With PET-OMat-S (machine-learned potential), we obtain for Mg2Zn3S4Se (space group I-4m2) a G_Hill of 24.60 GPa, a Young's modulus (Voigt–Reuss–Hill average) of 64.94 GPa, an elastic stiffness coefficient c11 of 102.3 GPa, an elastic stiffness coefficient c12 of 27.38 GPa, an elastic stiffness coefficient c13 of 49.31 GPa and an elastic stiffness coefficient c33 of 84.07 GPa.
Calculations on MgScAl6 (space group P4/mmm) ((001) plane strained biaxially by +1%) with rev-vdW-DF2 yield an average volume per atom of 17.7 Å^3/atom.
With r²SCAN+D3(BJ), we obtain for Ag15P4S16Cl3 (space group I-43d) an average volume per atom of 21.4 Å^3/atom. Experiment gives it a volume of 21.49 Å³/atom (diffraction).
With HSE, we obtain for tetragonal calcium titanate a calculated VBM–CBM gap of 3.83 eV. When CaTiO3 (perovskite, Pnma) is measured, the band gap is 3.56 eV.